Q: What does MACE-MPA-0+D3(BJ) (machine-learned potential) give for AlInAsSb (space group #25) (uniaxial [001] strain of +3.6%, laterally clamped)?
A: The softest optical mode frequency at q = 0 (negative if unstable) is 56.73 cm-1.

Task: estimate the RPBE result for TiSiC2 (space group #156) (+2.4% (0001) biaxial strain).
Answer: CBM effective mass 0.31 mₑ

Task: estimate the HSE06@PBE result for ordered Hf0.25Zr0.75O2 (space group #111) (+1% (001) biaxial strain).
Answer: computed VBM–CBM gap 5.97 eV

Q: What does GFN1-xTB (tight binding) give for ordered Ga0.5Al0.5P (space group #160) (+3% axial strain in the [1-100] direction)?
A: The total energy per atom referenced to zero strain is 6.157 meV/atom and the axial stress under uniaxial loading (tensile positive) is 3.005 GPa.

Q: What does PBEsol give for LiSbO3 (space group #148)?
A: The atomic volume is 11.4 Å3/atom.
When LiSbO3 (Pnna) is measured, the volume is 10.78 Å³/atom (diffraction).

Q: What does PET-OMAD-S (machine-learned potential) give for a freestanding sheet of C (uniaxial strain of +1% in the sheet plane, transverse to the shortest primitive vector)?
A: The total energy per atom referenced to zero strain is 2.691 meV/atom and the uniaxial membrane stress (negative in compression) is 3.276 N/m.

Q: What does SevenNet-l3i5 (machine-learned potential) give for NbHfBa2O6 (space group #123)?
A: The formation energy per atom is -3.05 eV per atom.

Task: estimate the PBEsol result for Fe2BiTiO6 (space group #146).
Answer: density of states N(E) averaged over approximately E_F ± 0.2 eV 0.778 states/eV per atom, spin polarization P close to the Fermi level 17.93 % and max. atomic spin moment m_s 3.540 μB

Task: estimate the HSEsol result for SrH2 (space group #136).
Answer: computed minimum direct band gap 3.224 eV

Task: estimate the rev-vdW-DF2 result for AgPNCl (space group #160).
Answer: theoretical density 5.125 g/cm3, mean nearest-neighbor separation 2.292 Å, lattice parameter a 2.960 Å, unit-cell edge length c 24.12 Å and P-site bond length averaged over the 3 nearest neighbours 1.922 Å

Q: What does SevenNet-l3i5 (machine-learned potential) give for FeCrSTe (space group #156) (remark: doubtful: it relaxed to a cell whose proportions differ from the given one's by over 8%)?
A: The softest optical mode frequency at q = 0 (negative if unstable) is 116.7 cm-1.

Task: estimate the PBEsol result for Nb5C6 (space group P63/mcm) (on the lattice of Nb5N6).
Answer: density of states N(E) averaged over approximately E_F ± 0.4 eV 0.386 states/eV per atom

Q: What does PBE give for Al (space group Fm-3m)?
A: The polycrystalline transverse sound velocity is 3.200 km/s and the elastic Debye temperature θ_D is 420.5 K.
In experiments on Al (Fm-3m), the transverse speed of sound is 3.1 km/s (torsion wave in bar) and the Debye temperature is 428 K (compiled low-temperature limit).

Q: What does LDA give for Co3Ir (space group #65)?
A: The density of states N(E) averaged over approximately E_F ± 0.2 eV is 1.512 states/eV per atom, the mean Fermi velocity ⟨v_F⟩ is 2.971 10⁵ m/s, the spin polarization P close to the Fermi level is -14.05 % and the max. atomic spin moment m_s is 1.535 μB.

Task: estimate the HSE06@PBE result for a freestanding sheet of GaS.
Answer: computed VBM–CBM gap 3.35 eV

Task: estimate the PBE+U result for VAgCaF6 (space group #163).
Answer: atomic volume 15.0 Å3/atom

Q: What does PET-OMAD-S (machine-learned potential) give for ZrS2 (space group #29)?
A: The elastic Debye temperature θ_D is 372.7 K.

Q: What does PET-OMat-S (machine-learned potential) give for PbHf2SiO8 (space group Pm) (remark: without LO-TO splitting)?
A: The top zone-centre optical mode is 831 cm-1.

Q: What does LDA give for ordered Sr0.5Ca0.5O (space group #166) (uniaxial [0001] strain of +2.4%, laterally clamped) (remark: doubtful: the differences between the cells may be largely numerical noise or rounding)?
A: The CBM effective mass is 0.53 mₑ.

Task: estimate the mBJ result for Al3In4ScN8 (space group #6).
Answer: harmonic average of the effective mass of holes over crystal directions 0.852 mₑ

Task: estimate the PBEsol result for Pd3Co (space group #123) (pressurized to 4 GPa).
Answer: atomic volume 13.6 Å3/atom

Q: What does WC give for PbHgNa2Li4 (space group #123) (+1.6% (001) biaxial strain)?
A: The density of states N(E) averaged over approximately E_F ± 0.2 eV is 0.419 states/eV per atom.

Q: What does SevenNet-0 (machine-learned potential) give for VO2 (space group #139) (+1% axial strain in the [001] direction)?
A: The atomic volume is 24.8 Å3/atom.
When unstrained VO2 (P21/c) is measured, the volume is 9.79 Å³/atom (diffraction).

Task: estimate the r2SCAN result for a freestanding sheet of SnGeS2Se2.
Answer: lattice parameter a 3.634 Å, cell parameter along the b axis 6.297 Å, mean nearest-neighbor separation 2.518 Å, thickness t measured between outermost atomic centres 3.167 Å, shortest center-to-vertex distance in the Ge coordination polyhedron 2.481 Å and distance from Ge to its farthest first-shell neighbor 2.551 Å

Q: What does AM05 give for B2 AgMg?
A: The atomic volume is 17.9 Å3/atom.
In the lab, AgMg (Pm-3m) shows a volume of 16.85 Å³/atom (diffraction).

Task: estimate the LDA result for Al4ZnPt (space group #97) (+1.6% axial strain in the [001] direction).
Answer: atomic volume 15.6 Å3/atom

Q: What does rev-vdW-DF2 give for W3MoTe8 (space group P-6m2) (+3% biaxial strain in the (0001) plane)?
A: The atomic volume is 26.6 Å3/atom.

Q: What does LDA give for In6N2As3Sb (space group #156)?
A: The lattice parameter a is 4.025 Å, the unit-cell edge length c is 20.37 Å, the theoretical density is 6.179 g/cm3, the mean nearest-neighbor separation is 2.394 Å, the shortest center-to-vertex distance in the In coordination polyhedron is 2.124 Å and the distance from In to its farthest first-shell neighbor is 2.623 Å.

Q: What does PBEsol give for PbMg (space group #166)?
A: The elastic stiffness constant C33 is 59.82 GPa, the elastic stiffness constant C44 is 17.24 GPa, the Voigt-Reuss-Hill Poisson ratio ν_VRH is 0.336, the longitudinal wave speed c_L in a polycrystal is 2.888 km/s, the polycrystalline transverse sound velocity is 1.435 km/s and the elastic Debye temperature θ_D is 161.7 K.

Task: estimate the revTPSS result for ScAl2N3 (space group P3m1).
Answer: atomic volume 11.9 Å3/atom

Task: estimate the LAK result for VMoP2 (space group P3m1).
Answer: computed VBM–CBM gap 0.00 eV

Q: What does PBEsol give for a freestanding sheet of ordered CrI0.5Br2.5 (in-plane ε_xx = ε_yy = +1%) (remark: doubtful)?
A: The ionization energy is 6.08 eV.